Calculated properties

GGA-PBEsol predicts that BaZnSi (P63/mmc) (+1.2% biaxial strain in the (10-10) plane) has an atomic volume of 26.3 Å3/atom. In experiments on unstrained BaZnSi (P63/mmc), the volume is 26.90 Å³/atom (diffraction).
DFT-LDA gives carbon monoxide (Pnma) (pressurized to 2 GPa) an electron band mass of 1.15 m₀.
GGA-PBEsol predicts that hollandite-type manganese(IV) oxide (remark: not the ground state; doubtful) has an electron band mass of 1.74 m₀.
r²SCAN gives IrBO$_3$ (R$\bar{3}$c) a photon energy at which the absorption coefficient reaches 10 μm⁻¹ of 2.283 eV, a reflectance R at λ = 589 nm of 24.74 %, an index of refraction at 589 nm of 2.973, an optical extinction coefficient at a wavelength of 589 nm of 0.131 and an index of refraction at 193 nm of 2.818.
r²SCAN predicts that Fe13Ge3 (Pm-3m) (+1.5% uniaxial strain along [110], other dimensions held) has an average nearest-neighbor distance ⟨d$_{NN}$⟩ of 2.482 Å, a minimum first-shell coordination distance d$_{min}$ of Fe of 2.453 Å and a distance from Fe to its farthest first-shell neighbor of 2.572 Å.
GGA-PBEsol predicts that Ac$_2$HfN$_2$S$_2$ (I4/mmm) (ε_[001] = -1.5%, uniaxial) has an electron band mass of 0.40 m₀.
HSE gives Cs$_2$CdF$_4$ (I4/mmm) a K$_0$ of 34 GPa.
r²SCAN predicts that Ca$_4$Co$_3$Ir$_3$Pb$_2$ (R$\bar{3}$m) (biaxially strained by +2% in the (0001) plane) has a density of states N(E) averaged over approximately E$_F$ ± 0.4 eV of 0.683 states/eV per atom, a spin polarization near the Fermi level of -22.30 %, a highest spin magnetic moment among all atomic sites of 1.867 μB, a strain-induced change in total energy of 8.203 meV/atom and a mean in-plane stress σ$_∥$ (positive = tensile) of 3.297 GPa.
GGA-PBEsol predicts that SrCu$_2$SnSb$_2$ (P$\bar{3}$m1) has a lowest zone-center optical phonon frequency (negative if imaginary) of 32.00 1/cm.
GGA-PBEsol predicts that Cd3HgSeTe3 (P3m1) has a formation energy of -0.35 eV atom⁻¹.
revTPSS predicts that Sr$_2$Ag$_2$Bi$_2$Se$_3$S$_3$ (Pm) has a calculated E$_g$ of 0.99 eV.
PET-OMat-S (machine-learned potential) gives W$_4$Ru$_5$Al (P4/mmm) a Voigt–Reuss–Hill shear modulus of 110.2 GPa, a Hill-averaged Young's modulus of 291.3 GPa, an elastic stiffness c11 of 436.1 GPa, an elastic stiffness c12 of 140.1 GPa, an elastic stiffness c13 of 238.7 GPa and an elastic stiffness c33 of 349.2 GPa.
r²SCAN predicts that Ga7N2As3Sb2 (R3m) (at 0.5 GPa) has an atomic volume of 20.9 Å3/atom.
GGA-PBEsol gives LiAg$_2$VS$_3$Se (Cm) a lattice constant a of 8.118 Å, a lattice constant b of 8.303 Å, a cell length c of 6.126 Å, a calculated density of 3.612 g/cm3, an average nearest-neighbor distance ⟨d$_{NN}$⟩ of 2.309 Å and a ∠(a, c) of the conventional cell of 92.17 degrees.
r²SCAN gives Ti$_2$Ta$_2$Nb$_2$C$_3$ (C2/m) (ε_[100] = -1.5%, uniaxial) a density of states N(E) averaged over approximately E$_F$ ± 0.2 eV of 0.423 states/eV per atom, a strain-induced change in total energy of 1.159 meV/atom and a σ$_{uniaxial}$ (tensile > 0) of -1.966 GPa.
PET-OMat-S+D3(BJ) (machine-learned potential) predicts that La4Ti3O12 (R-3) (at 12 GPa) has an atomic volume of 11.5 Å3/atom. As measured, La4Ti3O12 (R-3) at ambient pressure has a volume of 12.33 Å³/atom (diffraction).